Crystal  Symmetry  expt.  Functional  Result
CsAg3Br4  Pm-3m  -  DFT-PBEsol  G_VRH 8.81 GPa; Hill-averaged Young's modulus 24.12 GPa; highest Gamma-point phonon wavenumber of the calculated cell 209.2 1/cm; Hill-averaged Poisson ratio 0.369; longitudinal wave speed c_L in a polycrystal 2.759 km s⁻¹; transverse acoustic velocity v_T in polycrystalline form 1.256 km s⁻¹
NbTiCN  P-6m2  NbTiCN (alloy, Fm-3m): Young's modulus = 460 GPa (sound velocity)  PET-OMat-S (machine-learned potential)  G_VRH 137.5 GPa; Hill-averaged Young's modulus 348.3 GPa; elastic stiffness c11 417.2 GPa; elastic stiffness c12 111.5 GPa; elastic stiffness c13 171.3 GPa; elastic stiffness c33 525.9 GPa
ZrTi2Ru  P4mm  -  PET-OMAD-S (machine-learned potential)  G_VRH 52.07 GPa; Hill-averaged Young's modulus 137.4 GPa; elastic stiffness c11 228.2 GPa; elastic stiffness c12 78.99 GPa; elastic stiffness c13 91.63 GPa; elastic stiffness c33 169.7 GPa
Ni4Sn5Ge3  P-43m  -  MACE-MPA-0 (machine-learned potential)  G_VRH 28.29 GPa; Hill-averaged Young's modulus 76.48 GPa; highest Gamma-point phonon wavenumber of the calculated cell 201.2 1/cm; formation energy referenced to the Fm-3m phases of NiSn2 and NiGe2 24.33 meV/atom; Hill-averaged Poisson ratio 0.352; longitudinal wave speed c_L in a polycrystal 4.032 km s⁻¹